Computed values

ordered Cs₂Se₀.₅Te₀.₅ (P4/mmm, tetragonal) was studied in evGW@r2SCAN, where its calculated energy gap equals 3.7 eV.

Pb₃SnTe₄ (C2/m, monoclinic) was studied in GW (G0W0 from HSE06), where its calculated energy gap equals 0.8 eV.

Within DFT-PBEsol, Zr2Ta2SiGe (Cmcm) (remark: doubtful: it relaxed to a cell whose proportions differ from the given one's by over 8%) is found to have a calculated energy gap of 0.0 eV.

Within DD-r2SCANH, silver antimony selenide (AgSbSe₂) (Pnma, orthorhombic) (at the lattice parameters of AgSbS₂) is found to have a calculated energy gap of 1.2 eV. When unstrained AgSbSe2 (Fm-3m) is measured, the band gap is 0.58 eV (298 K).

Within RS-DDH, alpha-Ga2O3 (R-3c) (+1.5% uniaxial strain along [1-100]) is found to have a calculated energy gap of 5.3 eV. In experiments on unstrained Ga2O3 (α, corundum, R-3c), the band gap is 5.1 eV.

Within PBEsol+DMFT, MnFe2Sn3 (Cmmm) is found to have a calculated energy gap of 0.0 eV.

ditungsten boride (W₂B) (I4/mcm, tetragonal) (+1.5% axial strain in the [100] direction) was studied in DFT-HSE06, where its calculated energy gap equals 0.0 eV. In experiments on unstrained W2B (I4/mcm), the band gap is 0 eV (a metal, no gap).

Within DFT-PBEsol, Hf₄RhIn (P4/mmm, tetragonal) ((001)-plane biaxial strain: +2.4%) is found to have a calculated energy gap of 0.0 eV.

Within DFT-r2SCAN, ordered Sn₀.₂₅Si₀.₂₅Ge₀.₅ (Pmm2, orthorhombic) is found to have a calculated energy gap of 0.0 eV.

SrZn₃In (I4mm, tetragonal) was studied in PBEsol+SOC, where its calculated energy gap equals 0.0 eV.

platinum(II) sulfide (PtS) (P4₂/m, tetragonal) ((001)-plane biaxial strain: -0.75%) was studied in HISS+SOC, where its calculated energy gap equals 1.9 eV. In the lab, unstrained PtS (P42/mmc) shows an optical gap of 0.8 eV (298 K).

Within DFT-HSE06, BeCdSn₂SbAs₃ (Cm, monoclinic) (-3.6% (001) biaxial strain, out-of-plane dimension fixed) is found to have a calculated energy gap of 0.2 eV.

ordered MgSe₀.₅S₀.₅ (P4/nmm, tetragonal) (2/2 superlattice) was studied in DFT-HSE06, where its calculated energy gap equals 3.1 eV.

Within HSE06+D3(BJ), SbAs₃O₄F₄ (P1, triclinic) is found to have a calculated energy gap of 5.1 eV.

Cd₄Hg₂S₃TeSe₂ (Cm, monoclinic) was studied in DFT-r2SCAN, where its calculated energy gap equals 0.2 eV.

Within DFT (LDA), NiAl₇ (Fm3̄m, cubic) is found to have a calculated energy gap of 0.0 eV.

Within DFT-r2SCAN, Mg₃La₃Sc₃Cd₂In (Imm2, orthorhombic) is found to have a calculated energy gap of 0.0 eV.

Within DFT-HSE06, Mg3ZnO4 (Pm-3m) (-4.5% uniaxial strain along [111], other dimensions held) is found to have a calculated energy gap of 4.5 eV.

NaLi2BiI6 (R3) (+3% biaxial strain in the (0001) plane) was studied in AM05, where its calculated energy gap equals 2.6 eV.

Within DFT-HSE06, yttrium oxyorthogermanate (Y₂GeO₅) (Cmc2₁, orthorhombic) ((001)-plane biaxial strain: -1%) is found to have a calculated energy gap of 3.9 eV.

Within DFT-r2SCAN, Er2In2S (R-3m) is found to have a calculated energy gap of 0.0 eV.

SrSiN₂ (I4̄2d, tetragonal) was studied in evGW0@PBEsol, where its calculated energy gap equals 4.9 eV. In experiments on SrSiN2 (P21/c), the optical gap is 4.2 eV (roughly, at an unstated temperature).

Within evGW0@PBEsol, Rh₄Bi₄Se₃S (R3, rhombohedral) (under uniaxial strain of +1.6% in the [112̄0] direction, other dimensions fixed) is found to have a calculated energy gap of 0.6 eV.

NbMoAg₂Al₄ (P4̄m2, tetragonal) was studied in DFT-HSE06, where its calculated energy gap equals 0.0 eV.